{"formula": "tantalum vanadium oxide (TaVO₅)", "sg": "Pm, No. 6", "xc": "GW (G0W0 from PBE)", "calculated smallest direct gap [eV]": 2.630}
{"formula": "Cs2LiBiCl6", "sg": "P4/mmm", "xc": "HSE06@PBE", "calculated smallest direct gap [eV]": 2.205}
{"formula": "TiGe₃O₈", "sg": "Pmmm, No. 47", "case": "fixed SnGe₃O₈ cell", "xc": "HSE06", "calculated smallest direct gap [eV]": 2.454}
{"formula": "C", "sg": "P43212", "xc": "PBE+D4", "calculated smallest direct gap [eV]": 5.780, "lab value": "C (Fd-3m): smallest direct gap 7.3 eV (ultraviolet reflectance with Kramers-Kronig analysis)"}
{"formula": "bismuth telluride (BiTe₂)", "sg": "C2/m, No. 12", "xc": "r2SCAN+D3(BJ)", "calculated smallest direct gap [eV]": 0.520}
{"formula": "Ge₂SbAsTe₅", "sg": "P3m1, No. 156", "case": "ε_biax = +0.5% in the (0001) plane", "xc": "PBE0@PBE", "remark": "doubtful: the step to a band edge, which was taken from another method's bands, may not hold here", "calculated smallest direct gap [eV]": 0.995}
{"formula": "MgZnSiO₄", "sg": "C2/m, No. 12", "case": "[010] axis strained uniaxially by -2%", "xc": "r2SCAN", "calculated smallest direct gap [eV]": 4.107}
{"formula": "Ga₂Al₂AsP₃", "sg": "Fmm2, No. 42", "case": "[010] axis strained uniaxially by +2%", "xc": "PBEsol+D3(BJ)", "calculated smallest direct gap [eV]": 1.336}
{"formula": "lead zinc sulfide (PbZnS₂)", "sg": "P3m1, No. 156", "xc": "PBE", "calculated smallest direct gap [eV]": 1.697}
{"formula": "W₃MoSe₄Te₄", "sg": "P3m1, No. 156", "xc": "HSEsol", "calculated smallest direct gap [eV]": 0.927}
{"formula": "SrBi2O6", "sg": "P-31m", "case": "-1.5% uniaxial strain along [0001]", "xc": "BLYP", "calculated smallest direct gap [eV]": 0.646}
{"formula": "vacancy-ordered double perovskite cesium tellurium chloride", "case": "P = 1 GPa", "xc": "LDA", "calculated smallest direct gap [eV]": 2.646}
{"formula": "Ga2AlPAs2", "sg": "P3m1", "xc": "PBEsol", "calculated smallest direct gap [eV]": 1.018}
{"formula": "In₃Al₄P₃As₄", "sg": "R3m, No. 160", "xc": "PBE", "calculated smallest direct gap [eV]": 0.850}
{"formula": "titanium dioxide (anatase)", "xc": "GW (G0W0 from PBEsol)", "calculated smallest direct gap [eV]": 3.961, "lab value": "smallest direct gap 3.98 eV (anatase, experiment quoted from earlier work)"}
{"formula": "CaZnSeTe", "sg": "R3m, No. 160", "case": "P = 6 GPa", "xc": "HSE06@PBE", "calculated smallest direct gap [eV]": 2.323}